Mn₂CsAsTe [I4mm, No. 107]
functional: r²SCAN+rVV10
largest local moment: 4.06 μB
magnetization: 0.00 T
E(lowest non-FM order) − E(FM): -364 meV per magnetic atom

potassium silicofluoride (K₂SiF₆) [P3̄m1, No. 164]
functional: QSGW with the vertex
vertex-corrected QSGW band gap: 14.41 eV
E_g^dir (QSGW + vertex): 14.43 eV
expt.: K2SiF6 (Fm-3m): optical gap 9.6 eV (powder, 7.3 K, exciton peak in synchrotron VUV luminescence excitation spectrum)

ZrMgN₂ [Fd3̄m, No. 227]
functional: DFT (r2SCAN)
magnetic moment: 0.00 Bohr magnetons per atom

Pt₄Sc₄Li₃Si₄ [P4̄3m, No. 215]
functional: DFT (r2SCAN)
crystal density: 7.77 g cm⁻³
ΔE vs. competing phases: 32 meV atom⁻¹
cohesion energy: 5.16 eV/atom
DOS at the Fermi level: 0.30 per eV per atom

Mn3Cr2O8 [P1]
functional: DFT (r2SCAN)
formation energy from the elements: -2.16 eV/atom

BeK₄As₂ [R3̄m, No. 166]
functional: r²SCAN+rVV10
magnetic moment: 0.00 Bohr magnetons per atom

Li3CuO2(O2) [Cmcm]
functional: DFT-PBE
largest local moment: 0.10 μB
magnetization: 0.06 T
unsigned degree of spin polarisation at E_F: 41 %
E(lowest non-FM order) − E(FM): 7 meV per magnetic atom

NiAl2O4 [Imma]
functional: r²SCAN+U
crystal density: 4.43 g cm⁻³
ΔE vs. competing phases: 60 meV atom⁻¹
expt.: NiAl2O4 (spinel, Fd-3m): density 4.51 g/cm³ (X-ray density)

Cr₃K₂SbO₈ [P2₁/c, No. 14]
functional: r²SCAN+U
magnetic moment: 0.00 Bohr magnetons per atom

RuNiLiO₄ [C2, No. 5]
functional: r²SCAN+U
formation energy from the elements: -1.46 eV/atom

OsLiB [Pnma, No. 62], NSP calculation
functional: DFT (r2SCAN)
shear modulus G: 68 GPa
tensile modulus: 180 GPa

CoSrF₆ [R3̄, No. 148]
functional: r²SCAN+U
remark: the magnetic order is undecided
largest local moment: 0.90 μB
E(lowest non-FM order) − E(FM): 0.0 meV per magnetic atom

thiospinel V₂CuS₄
functional: DFT-PBE
magnetic moment: 0.00 Bohr magnetons per atom

TaCaN₂ [R3̄m, No. 166]
functional: DFT (r2SCAN)
formation energy from the elements: -1.44 eV/atom
expt.: formation enthalpy -643.7 kJ/mol (powder, high-temperature oxide melt drop solution calorimetry)

YYb₂F₇ [C2/c, No. 15]
functional: r²SCANh
volume per atom: 12.5 Å^3/atom

Rb₃CrO₇C₂ [Cmmm, No. 65]
functional: PBE+U
largest local moment: 2.27 μB
magnetization: 0.00 T
E(lowest non-FM order) − E(FM): -122 meV per magnetic atom

FeCo₂CuS₄ [C2, No. 5], transition: Néel
functional: r²SCAN linear response
mean-field Néel temperature T_N from linear-response theory: 882 K
paramagnetic Curie temperature θ_p from linear-response theory: -948 K
linear-response magnon bandwidth W: 144 meV
spin-wave speed c from linear-response exchange parameters: 36.4 km/s

InCd₂NaS₄ [Cm, No. 8]
functional: r²SCAN+rVV10
theoretical E_g: 1.64 eV

Os₂AcP₂ [I4/mmm, No. 139]
functional: DFT-PBE
magnetic moment: 0.00 Bohr magnetons per atom

CsMn3ZnSb3 [Pma2]
functional: DFT (r2SCAN)
volume per atom: 28.4 Å^3/atom

Cs2PdAs2 [Cmcm]
functional: r²SCAN+rVV10
crystal density: 5.12 g cm⁻³
ΔE vs. competing phases: 210 meV atom⁻¹
cohesion energy: 2.87 eV/atom
DOS at the Fermi level: 0.43 per eV per atom

diholmium trisulfide (Ho₂S₃) [R3̄c, No. 167]
functional: DFT (r2SCAN)
crystal density: 5.69 g cm⁻³
ΔE vs. competing phases: 18 meV atom⁻¹
expt.: Ho2S3 (monoclinic, P21/m): density 5.92 g/cm³

MoMgB₃ [Cmcm, No. 63], NSP calculation
functional: DFT (r2SCAN)
volume per atom: 9.6 Å^3/atom

Lu₂BaGe₂O₈ [R3̄, No. 148]
functional: DFT (r2SCAN)
crystal density: 7.62 g cm⁻³
cohesion energy: 6.02 eV/atom